Calculated properties

AgLuTl (P-62m, No. 189) was studied in DFT (r2SCAN), where its shear modulus equals 43 GPa and its modulus of elasticity equals 109 GPa.
Within r2SCAN+D4, ClHg2O (P-1, No. 2) is found to have a crystal density of 7.89 g/cm³. Experiment gives ClHg2O (terlinguaite, C2/c) a density of 9.31 g/cm³ (X-ray).
Within DFT (r2SCAN), Li3GaB2O6 (I-42d) is found to have an electronic contribution to the dielectric constant from r2SCAN of 2.93.
lithium metaborate (LiBO2) (P-4m2, No. 115) was studied in DFT (r2SCAN), where its computed minimum direct band gap equals 7.28 eV. Experimentally, LiBO2 (P21/c) has an optical gap of 7.56 eV (vacuum-UV transmission cutoff).
half-Heusler IrSbZr (start: r²SCAN) was studied in G₀W₀@r2SCAN, where its smallest direct quasiparticle gap from G0W0 on top of r2SCAN equals 2.24 eV and its Eg,dir − Eg (G0W0 on r2SCAN) equals 0.32 eV. When IrSbZr (F-43m) is measured, the smallest direct gap is 1.9 eV (powder, diffuse reflectance).
Within DFT (r2SCAN), vanadium monoxide (VO) (Cmcm, No. 63) is found to have a crystal density of 5.71 g/cm³ and an E_coh per atom of 5.98 eV atom⁻¹. In the lab, VO (Fm-3m) shows a density of 5.5 g/cm³ and a cohesive energy of 1195 kJ/mol (heats of formation).
ordered Ni2CuGa0.5Al0.5 (Pmm2, No. 25) was studied in DFT (r2SCAN), where its computed band-gap energy equals 0.0 eV.
Within DFT (r2SCAN), Ca2O6PbSn (R3, No. 146) (spin polarisation off) is found to have a crystal density of 6.00 g/cm³ and an E_coh per atom of 4.95 eV atom⁻¹.